Computed values

Task: estimate the BLYP result for the (001) surface of CrTe in Fm-3m (17.2 Å film) (remark: doubtful: it includes the strain energy of another functional's geometry).
Answer: surface energy 0.11 J/m²

Task: estimate the HSE06@PBE result for a freestanding sheet of In₂SeS in P-3m1 (1 layer).
Answer: computed band gap 2.47 eV

Task: estimate the r2SCAN result for the neutral O vacancy (next to 1 Sn and 3 Zn) in a sheet of Sn₂ZnO₃ (36-atom cell) (remark: doubtful: it relaxed to a cell whose proportions differ from the given one's by over 8%).
Answer: electron affinity 2.89 eV

Q: What does HSE06 give for the (11-20) surface of AgCuI2 in P3m1 (10.8 Å film)?
A: The ionization potential is 5.89 eV.

Q: What does SevenNet-l3i5 (machine-learned potential) give for the (0 0 1) surface plane of monoclinic Bi₂Pd (11.2 Å film)?
A: The surface energy is 0.27 J/m².

Task: estimate the r2SCAN result for the (1 0 0) surface plane of HfTiMo₂Si₄ in C2/m (12.5 Å film).
Answer: surface energy 2.24 J/m²

Task: estimate the r²SCAN+rVV10 result for a neutral native Fe interstitial in Sr₂FeH₆ in Fm-3m (36-atom cell) (remark: doubtful: the moment doesn't fit the electron count, so bands are partly filled on this k-mesh).
Answer: net spin moment of the cell 2.671 μB and largest spin moment on one atom 2.136 μB

Task: estimate the PBE+D3(BJ) result for the (1 0 0) surface plane of Ag₂CuIn in I-4m2 (6.1 Å film).
Answer: work function 4.15 eV

Task: estimate the vdW-DF-C09 result for Li₃FeF₆ in P-31m.
Answer: largest spin moment on one atom 4.165 μB

Task: estimate the PBE result for the (1 1 0) surface plane of rock-salt CaO in Fm-3m (13.7 Å film).
Answer: surface energy 1.47 J/m²
In experiments on CaO (Fm-3m), the mean surface energy is 1.31 J/m² (298 K, surface enthalpy).

Task: estimate the PET-OMat-S (machine-learned potential) result for Ni₂GeSi in Pmc2₁.
Answer: volume 12.9 Å³ per atom

Q: What does r2SCAN give for the (11-20) surface plane of TaNb₂N₃ in P-6m2 (7.3 Å film)?
A: The surface energy is 3.26 J/m².

Task: estimate the PBE result for a (001) slab of ZrC (about 9 Å thick).
Answer: density of states within about 0.2 eV of the Fermi level 0.158 states/eV per atom

Task: estimate the PBEsol result for the (001) surface of Fe2As in P4/nmm (11.5 Å film).
Answer: work function 3.97 eV

Task: estimate the PBE result for the (0 1 0) surface plane of VFeB₂ in Amm2 (4.5 Å film).
Answer: net moment 0.39 μB per atom

Task: estimate the PBE result for substitutional Re on the W site in WSBr in F-43m (1 in 8).
Answer: lattice constant a 10.08 Å, mean distance from the doped site to its 3 nearest neighbours 2.344 Å and change in volume per atom 0.597 %

Q: What does PBEsol give for RuRh₃ in Pm-3m?
A: The volume is 13.4 Å³ per atom.

Task: estimate the rev-vdW-DF2 result for a freestanding sheet of VSeTe in P-3m1 (1 layer).
Answer: mean distance to the nearest neighbour 2.564 Å, height between the outermost atoms 3.336 Å and lattice constant a 3.449 Å

Q: What does PBE give for the (1 0 0) surface plane of TiIrO₄ in Cmmm (12.8 Å film)?
A: The computed band gap is 0.00 eV.

Q: What does r²SCAN+rVV10 give for substitutional Bi on the Te site in 2H-WTe₂ (1 in 16) (remark: doubtful: it includes the strain energy of another functional's geometry)?
A: The substitution energy is 1.68 eV.

Q: What does PET-OMat-S (machine-learned potential) give for the (0 1 0) surface plane of PdNiGe₂ in Pmc2₁ (12.0 Å film)?
A: The surface energy is 1.25 J/m².

Q: What does LDA give for Na₂Li₂TaNb₃O₁₂ in R3?
A: The elastic constant C33 is 233.8 GPa, the elastic constant C44 is 63.51 GPa, the highest zone-centre vibration of the computed cell is 918.4 cm⁻¹, the Poisson's ratio (Hill average) is 0.256, the longitudinal speed of sound in a polycrystal is 6.322 km/s and the transverse speed of sound in a polycrystal is 3.621 km/s.

Task: estimate the MS2 result for the (1 0 0) surface plane of Ag₂NiSn in P4/nmm (8.4 Å film).
Answer: density of states within about 0.2 eV of the Fermi level 0.442 states/eV per atom

Task: estimate the HSE06@PBE result for HfZrO₄ in P2₁.
Answer: computed band gap 6.06 eV

Task: estimate the PBE result for Li₁₈Si₃Ge₅ in P3m1.
Answer: density of states within about 0.4 eV of the Fermi level 0.203 states/eV per atom and energy of mixing from Li9Ge4 and Li9Si4 in the P63/mmc structure 3.312 meV/atom

Task: estimate the PBEsol result for substitutional Ni on the Co site in CoB in Pnma (1 in 16).
Answer: density of states within about 0.4 eV of the Fermi level 0.300 states/eV per atom

Task: estimate the HSE06@PBE result for the (11-20) surface plane of SnSi₃ in R3m (4.0 Å film, hydrogen-capped).
Answer: ionization potential 5.43 eV

Q: What does r2SCAN give for the (100) surface of HfZr5Au2Ag in Fmm2 (6.9 Å film)?
A: The work function is 3.81 eV.

Task: estimate the optB88-vdW result for a neutral In vacancy in Li2LuIn in Fm-3m (32-atom cell, from the pure elements).
Answer: defect formation energy 3.74 eV

Q: What does PBEsol give for La₄AgHgCu₂Sb₈ in I-42m?
A: The energy of mixing from La2AgCuSb4 and La2HgCuSb4 in the P-4m2 structure is -12.22 meV/atom.

Task: estimate the PBE result for a neutral W vacancy (site 1 of 2) in WMoS3Se in P3m1 (36-atom cell).
Answer: computed gap between filled and empty levels 0.000 eV

Task: estimate the r2SCAN result for wurtzite InAs in P63mc (remark: doubtful: the gap is so narrow that the bands may be crossed or inverted).
Answer: computed smallest direct gap 0.133 eV
Measurements on InAs (wurtzite, P63mc) find a band gap of 0.44 eV (nanostructure, 300 K, polarized photocurrent spectroscopy).